DFT results

Cu2CdSiS4 [Pmn21] / HSE06 / calculated direct band gap: 2.39 eV / calculated electronic band gap E_g with SOC included: 2.38 eV; vs measured: band gap 2.45 eV (orthorhombic), band gap 2.52 eV (powder, UV/Vis/NIR diffuse reflectance)
RbBiTe2 [R-3m] / r2SCAN / calculated direct band gap: 1.59 eV
NbPtAl [F-43m] / HSE06 / calculated direct band gap: 0.68 eV
In4GaAs5 [C2] / HSE06 / calculated direct band gap: 0.46 eV / calculated electronic band gap E_g with SOC included: 0.35 eV / density: 5.50 g/cc / formation energy with respect to competing phases: 10 meV atom⁻¹; vs measured: In0.8Ga0.2As (alloy, zinc blende, F-43m): band gap 0.55 eV (film, 77 K, photoluminescence)
Zn5Ga10Ge5As4P16 [I-4] / r2SCAN / calculated direct band gap: 1.72 eV
Bi2TeS2 [R-3m] / HSE06 / calculated direct band gap: 1.13 eV
SnSiI8 [P213] / HSE06 / calculated direct band gap: 2.87 eV
Ge2MoO7 [Cm] / r2SCAN / calculated direct band gap: 3.99 eV / calculated electronic band gap E_g with SOC included: 3.82 eV
SiN [P-3m1] / HSE06 / calculated direct band gap: 4.10 eV / density: 2.45 g/cc / formation energy with respect to competing phases: 306 meV atom⁻¹; vs measured: SiN (phase not stated): density 3.17 g/cm³ (silicocyanogen, (Si2N2)x)
Li2Ba2SrCaSi2N6 [Cc] / HSE06 / calculated direct band gap: 2.94 eV
cubic SrZrO3 [Pm-3m] / HSE06 / calculated direct band gap: 5.27 eV
Ba3Sr9Bi4I6Br6 [C2] / HSE06 / calculated direct band gap: 2.11 eV / density: 4.43 g/cc
CuBO2 [I-42d] / r2SCAN+U / calculated direct band gap: 2.27 eV
BaAg2GeS4 [I-42m] / HSE06 / calculated direct band gap: 2.23 eV / calculated electronic band gap E_g with SOC included: 1.70 eV / density: 4.81 g/cc / formation energy with respect to competing phases: -44 meV atom⁻¹; vs measured: band gap 2.02 eV (powder, UV-Vis-NIR diffuse reflectance), density 4.93 g/cm³ (tetragonal, calculated from X-ray cell)
Bi8In3RuTa4O27F [P1] / HSE06 / calculated direct band gap: 1.57 eV / density: 8.68 g/cc
SiSe [Cmcm] / HSE06 / calculated direct band gap: 0.60 eV / calculated electronic band gap E_g with SOC included: 0.51 eV